First-principles data

compound  space group  system  functional  remark  result  expt.
B12P6As3Bi2Sb  Pm  -  r²SCAN  -  density 5.381 g/cm³; mean distance to the nearest neighbour 2.038 Å; lattice constant a 5.901 Å; lattice constant b 6.787 Å; lattice constant c 8.320 Å; β of the conventional cell 90.50 °  -
CuInTe2  I-42d  (110) surface, 6.5 Å film  GGA-PBEsol  -  surface energy 0.35 J/m2  -
defect chalcopyrite ZnGa2S4  -  Cl(S) defect, site fraction 1/20  r²SCAN  -  net spin moment of the cell 1 μB; largest spin moment on one atom 0.215 μB  -
monoclinic Mg2ZnO3  P2/m  neutral Va(O) defect (site 4 of 4), 48 atoms per supercell  r²SCAN  -  mean outward shift of the defect site's first shell of neighbours -0.035 Å; largest shift of a host atom 0.252 Å  -
trigonal MnFeNi  P3m1  -  MACE-MPA-0 (machine-learned potential)  -  elastic constant C44 70.91 GPa; Poisson's ratio (Hill average) 0.258  -
hexagonal ordered W0.25Mo0.75Se2  P-6m2  -  HSE06@PBE  -  computed widest gap near the Fermi level 1.357 eV; computed gap between filled and empty levels 1.357 eV  -
rock-salt PbTe(001) slab  -  t_film = 12.9 Å  GGA-PBEsol  doubtful: the k-points may have missed a band edge, or a crossing of bands  electron affinity 3.54 eV  PbTe (Fm-3m): electron affinity 4.6 eV
orthorhombic Nb2MnSi6(001) slab  C222  t_film = 13.1 Å  MACE-MPA-0 (machine-learned potential)  -  surface energy 1.97 J/m2  -
ordered InSe0.5S0.5  -  nanosheet  HSE  doubtful  ionization energy 6.64 eV  -
hexagonal CoZn(11-20) slab  P-6m2  t_film = 5.1 Å  GGA-PBEsol  -  work function 4.37 eV  -
rhombohedral Hg2PBr(11-20) slab  R3m  t_film = 6.5 Å  GGA-PBE  -  ionization energy 5.77 eV  -
ScAlN2  P4/mmm  -  SevenNet-0 (machine-learned potential)  -  elastic Debye temperature 899.7 K  -
tetragonal GePb2  I-4m2  neutral Va(Ge) defect, 30 atoms per supercell  GGA-PBEsol  -  density of states within about 0.4 eV of the Fermi level 0.391 states/eV per atom  -
cubic NaSi2  P4_132  -  PET-OMat-S+D3(BJ) (machine-learned potential)  doubtful: the cell isn't fully relaxed  volume 20.9 Å³/atom  -
tetragonal Ba3Sc2O6(101) slab  I4/mmm  t_film = 12.1 Å  r²SCAN+rVV10  -  electron affinity 1.58 eV  -
Ga3AlN4  Pm  -  SevenNet-l3i5+D3(BJ) (machine-learned potential)  -  volume 11.2 Å³/atom  -
hexagonal MnPdGe(10-10) slab  P-62m  t_film = 10.0 Å  GGA-PBE  -  work function 4.46 eV  -
monoclinic ordered GaTe0.5Se0.5  Cm  -  PBE+D3(BJ)  -  volume 27.2 Å³/atom  -
LaSO  Cmce  (110) surface, 10.7 Å film  GGA-PBEsol  -  mean distance to the nearest neighbour 2.209 Å; distance between the film's outermost nuclei 9.674 Å; shortest distance between two atoms 2.100 Å  -
pyrite-type SnO2  -  -  GGA-PBE  -  computed smallest direct gap 0.816 eV  SnO2 (tetragonal, P42/mnm): band gap 3.6 eV
beta-GaS  P6_3/mmc  nanosheet, 2L  LDA  -  computed smallest direct gap 2.343 eV  bulk GaS (P63/mmc): smallest direct gap 3.05 eV
tetragonal ScTaO4  I-4m2  -  mBJ  doubtful  hole mass (harmonic mean over directions) 2.442 m_e  -
trigonal ZrSnS3Se  P3m1  neutral S(i) defect, 24-atom supercell, referenced to the pure elements  PET-MAD-S 1.6 (machine-learned potential)  doubtful: it includes the strain energy of another functional's geometry  defect formation energy 1.24 eV  -
RuCo3Si4  R3  Al substituting for Si (next to 6 Co, 1 Ru and 6 Si), 25% Al  GGA-PBEsol  -  lattice constant a 6.317 Å; lattice constant c 7.971 Å; mean distance from the doped site to its 13 nearest neighbours 2.602 Å; change in volume per atom 2.160 %  -
Ta2NbIr  Fm-3m  (110) surface, 9.0 Å film  WC  doubtful: it includes the strain energy of another functional's geometry  surface energy 2.74 J/m2  -
tetragonal SbOBr  P4/nmm  -  HSE  -  computed smallest direct gap 2.824 eV  -
tetragonal ZrO2  -  In(Zr) defect, site fraction 1/8  LDA  doubtful: it includes the strain energy of another functional's geometry  substitution energy 8.37 eV  -
Lu2Si2O7  C2/m  (110) surface, 15.9 Å film  PW91  -  ionization energy 6.54 eV  -
GaAlSbBi  -  (11-20) thin film, film thickness ~9 Å, plane indexed on the ordered lattice, As replacing the outermost Bi atoms  HSE06@PBE  -  computed smallest direct gap 1.145 eV  -
monoclinic Ge2Si(100) slab  C2/m  11.9 Å thick hydrogen-passivated film  r²SCAN  -  ionization energy 4.49 eV  -
rhombohedral ordered In1.5Al0.5O3  R3  neutral O(i) defect, 40-atom supercell, referenced to the pure elements  MACE-MPA-0 (machine-learned potential)  -  defect formation energy 1.82 eV  -
orthorhombic W3Ag(010) slab  Cmmm  t_film = 6.6 Å  r²SCAN+rVV10  doubtful: it includes the strain energy of another functional's geometry  surface energy 2.93 J/m2  -